## Sc3Cu4 in I4/mmm, +1.6% biaxial strain in the (001) plane
rev-vdW-DF2 results
magnetic moment: 0.12 μB/atom

## Co2IrMo2Pt3 in Pmm2, no. 25
DFT-r2SCAN results
magnetic moment: 0.59 μB/atom

## VMnFeGa in P-43m
TPSS results
remark: doubtful: the result may owe much to the strain of another method's geometry
magnetic moment: 0.28 μB/atom
measured: VMnFeGa (alloy, disordered L2_1-type Heusler, Fe/Mn mixed 50:50, Fm-3m): saturation moment per atom = 0.23 μB (5 K, isothermal magnetization)

## AlCu5Mn in P4/mmm, no. 123
DFT-HSE06 results
remark: not the ground state
magnetic moment: 0.00 μB/atom

## Fe3Ir2Ni5 in P3m1, no. 156, -1.5% axial strain in the [0001] direction
DFT-PBEsol results
magnetic moment: 0.88 μB/atom

## AgAl4Co3 in P3m1, no. 156
r2SCAN+rVV10 results
magnetic moment: 0.59 μB/atom

## Cs2NaMnClF5 in I4mm
DFT-r2SCAN results
magnetic moment: 0.40 μB/atom

## Ir2Co5 in R-3m, +0.75% biaxial strain in the (0001) plane
DFT-PBEsol results
magnetic moment: 1.24 μB/atom

## CoMnNi2Pt2 in P2/m, no. 10
DFT-HSE06 results
magnetic moment: 1.53 μB/atom

## MnN2Se2 in P-3m1, no. 164
LAK results
magnetic moment: 0.60 μB/atom

## AgFe2SbTe4 in Aem2, no. 39, -1.2% equibiaxial strain in (001)
DFT-r2SCAN results
remark: doubtful: it relaxed to a cell whose proportions differ from the given one's by over 8%
magnetic moment: 0.00 μB/atom

## CuH4I2O4Pb2 in P4mm, no. 99
DFT-r2SCAN results
magnetic moment: 0.08 μB/atom

## AlCuMnPt in F-43m, no. 216, parallel spin configuration
DFT-PBEsol results
magnetic moment: 0.94 μB/atom

## O (oxygen) in P41212, no. 92
r2SCAN+D3(BJ) results
magnetic moment: 1.00 μB/atom

## Co4MoPt in F-43m, no. 216
TM results
remark: doubtful
magnetic moment: 0.88 μB/atom

## Ni3In in P63/mmc
DFT-r2SCAN results
magnetic moment: 0.20 μB/atom

## B2GaMn2 in Cmmm, no. 65
DFT-PBEsol results
magnetic moment: 0.15 μB/atom

## Mn6SSeTe4 in P3m1
DFT-PBEsol results
magnetic moment: 2.45 μB/atom

## CdCoOS in P4/nmm, no. 129
v2-sregTM results
magnetic moment: 0.57 μB/atom

## UFe2Ge2 in I4/mmm
DFT-r2SCAN results
remark: doubtful
magnetic moment: 0.48 μB/atom

## Br5CrLi2 in Cm, no. 8
DFT-PBEsol results
magnetic moment: 0.00 μB/atom

## Fe3Mn13 in Amm2, no. 38, -2.4% equibiaxial strain in (100)
DFT-r2SCAN results
remark: doubtful: it relaxed to a cell whose proportions differ from the given one's by over 8%
magnetic moment: 3.54 μB/atom

## HfNi4Si4V in Cmmm, no. 65, using the HfZrNi4Si4 cell parameters
PBEsol+SOC results
magnetic moment: 0.11 μB/atom

## Bi2UY in P4/mmm, no. 123
DFT-PBEsol results
magnetic moment: 0.67 μB/atom